First-principles data

diamond cubic silicon, (001)-oriented surface, slab thickness 9.6 Å, H-passivated
functional: HSE06
theoretical band gap: 2.02 eV
expt.: bulk Si (crystalline, Fd-3m): band gap = 1.1 eV

rhombohedral ScBi2FeO6 in R3
functional: PBE
remark: not the ground state
theoretical band gap: 0.88 eV

PdSn4 in Ccce, (001) surface, 12.8 Å film
functional: vdW-DF-cx
theoretical band gap: 0.00 eV

BiSbSTe2 in Cm
functional: PBEsol
theoretical band gap: 0.25 eV

2H-WSSe, ultrathin sheet, 3L
functional: rev-vdW-DF2
theoretical band gap: 0.42 eV
expt.: WSSe (P3m1): optical gap = 1.84 eV (film, 1 layer, photoluminescence band centre)

rhombohedral Ag2Cu3Cl4Br in R3m, (11-20)-oriented surface, 5.9 Å slab
functional: LDA
theoretical band gap: 1.29 eV

monoclinic WMoS2Se2 in Pm, ultrathin sheet, 1 monolayer
functional: HSE06@PBE
theoretical band gap: 2.01 eV
expt.: WMoS2Se2 (alloy, P63/mmc): optical gap = 1.74 eV (nanostructure, UV-Vis absorbance)

monoclinic ordered Si0.5Ge0.5O2 in P21
functional: HSEsol
theoretical band gap: 6.33 eV